First-principles data

When YCaBaSbO6 [F-43m, No. 216] is calculated with HSE06@PBE, the computed minimum direct band gap is 5.162 eV.
We ran HSE06@PBE on NaHZnP2O7 [P-1, No. 2] and found that its computed minimum direct band gap is 6.505 eV.
When K2SnAs2 [Ibam] is calculated with SCAN, the computed minimum direct band gap is 1.379 eV.
As measured, ZrO2 (monoclinic, P21/c) has a smallest direct gap of 5.3 eV (electron energy loss spectroscopy). We ran HSE06@PBE on anatase-type ZrO2 and found that its computed minimum direct band gap is 6.093 eV.
Experimentally, SnS1.25Se0.75 (alloy, P-3m1) has an optical gap of 1.71 eV (300 K, piezoreflectance). We ran r2SCAN on Sn4S5Se3 [Pm, No. 6] and found that its computed minimum direct band gap is 1.200 eV.
We ran GW (G0W0@LDA) on TiOF2 [P4/mmm, No. 123] (under 4.5 GPa pressure) and found that its computed minimum direct band gap is 4.287 eV.
When Na4SnO3 [Cc] (-2.4% biaxial strain in the (100) plane, other dimensions held) is calculated with PBEsol+D3(BJ), the computed minimum direct band gap is 2.083 eV.
We ran HSE06@PBE on Bi4Te3SSe2 [Pm] (-2% uniaxial strain along [001]) and found that its computed minimum direct band gap is 0.956 eV.
We ran HSE06 on ZnCd2MgS4 [Pmmm, No. 47] (under 3 GPa pressure) and found that its computed minimum direct band gap is 1.402 eV.
When δ-CsPbI3 [Pnma] is calculated with r2SCAN+D3(BJ), the computed minimum direct band gap is 2.876 eV.
When NaSi [C2/c, No. 15] ((001) plane strained biaxially by +2.4%, remaining dimensions unchanged) is calculated with HSE06@PBE, the computed minimum direct band gap is 1.695 eV.
We ran HSE06 on GaInSc2O6 [P-3m1, No. 164] and found that its computed minimum direct band gap is 3.759 eV.